rev-vdW-DF2 run on AlBN2 (Pc), +1% uniaxial strain along [001] finished: strain energy = 1.374 meV per atom, tension-positive uniaxial stress = 4.912 GPa
revM11 run on InAl5As3P3 (P3m1, trigonal) finished: calculated Eg^dir = 6.508 eV
GGA-PBEsol run on Ba2RuAlO6 (Fm-3m), +1.5% shear strain between [110] and [001] (remark: not the ground state) finished: density of states within about 0.2 eV of the Fermi energy = 0.249 states/eV per atom, near-EF spin polarization = 41.63 %, maximum spin magnetic moment on a single atom = 1.460 μ_B, strain energy = 1.053 meV per atom, τ = 1.859 GPa
GGA-PBEsol run on Cu2GeS3 (Imm2) (remark: without LO-TO splitting) finished: ω_max(Γ) = 386 cm^-1
LDA run on ScIn3Se6 (R3, rhombohedral) finished: calculated bandgap = 0.35 eV
r²SCAN run on InCrO2 (R-3m, rhombohedral) finished: density of states within about 0.4 eV of the Fermi energy = 0.074 states/eV per atom, near-EF spin polarization = 10.08 %, maximum spin magnetic moment on a single atom = 2.601 μ_B
r2SCAN+D3(BJ) run on NbW3S8 (C2/m, monoclinic) finished: formation energy per atom = -0.83 eV per atom
GGA-PBEsol run on Sr2TlTaO6 (Fm-3m) finished: formation energy per atom = -2.42 eV per atom
r2SCAN+SOC run on InGaNBi (Pmn21, orthorhombic) finished: volume = 22.3 Å3/atom
optB88-vdW run on ordered Mg0.5Zn0.5O (P4/nmm, tetragonal), P = 1.5 GPa finished: volume = 9.8 Å3/atom
PET-MAD-S 1.6 (machine-learned potential) run on ordered Zn0.5Cd0.5Br2 (P2221, orthorhombic) finished: volume = 32.8 Å3/atom
HSE06 run on La2PtNiN (P4/mmm) finished: compression modulus = 111 GPa
rev-vdW-DF2 run on Nb4V2CN5 (P3m1, trigonal) finished: density of states within about 0.4 eV of the Fermi energy = 0.360 states/eV per atom
GGA-PBEsol run on CaF2 (Pnma, orthorhombic) finished: Debye temperature from elastic constants = 439.2 K [measured: CaF2 (fluorite, Fm-3m): Debye temperature 474 K (calorimetric)]
GGA-PBEsol run on KCa2TaO5 (Immm) finished: volume = 14.2 Å3/atom
WC run on La2BiO2 (I4/mmm), +0.8% biaxial strain in the (001) plane finished: density of states within about 0.2 eV of the Fermi energy = 0.166 states/eV per atom
HSE06+D3(BJ) run on hexagonal GaS, [0001] axis strained uniaxially by +1.5% finished: calculated bandgap = 2.54 eV [measured: unstrained GaS (P63/mmc): band gap 2.53 eV]
r²SCAN run on Sn7C (Pmm2, orthorhombic), [001] axis strained uniaxially by +1.5% (remark: without LO-TO splitting) finished: ω_max(Γ) = 492 cm^-1
PET-OMat-S (machine-learned potential) run on L1₂-ordered Pt3Ag, [110] axis strained uniaxially by +1% finished: volume = 16.0 Å3/atom [measured: unstrained Pt3Ag (Pm-3m): volume 14.83 Å³/atom (diffraction)]
r2SCAN+D3(BJ) run on Mg2Hg2SSe3 (P3m1) finished: volume = 26.6 Å3/atom
r²SCAN run on NiPt (P4/mmm, tetragonal), using the RuPt cell parameters finished: mean NN distance = 2.715 Å, average Ni-site bond length (12 nearest neighbors) = 2.728 Å
HSE06 run on CsOsF6 (R-3m) (remark: doubtful: two programs disagree under PBEsol) finished: average Cs-site bond length (12 nearest neighbors) = 3.291 Å
HISS+SOC run on NaBiHf2O6 (Imm2, orthorhombic) finished: calculated bandgap = 4.51 eV
HSE12 run on ZrTaSi (I4/mmm, tetragonal) finished: C33 = 350.6 GPa, C44 = 102.7 GPa, Poisson's ratio νH in the Hill approximation = 0.298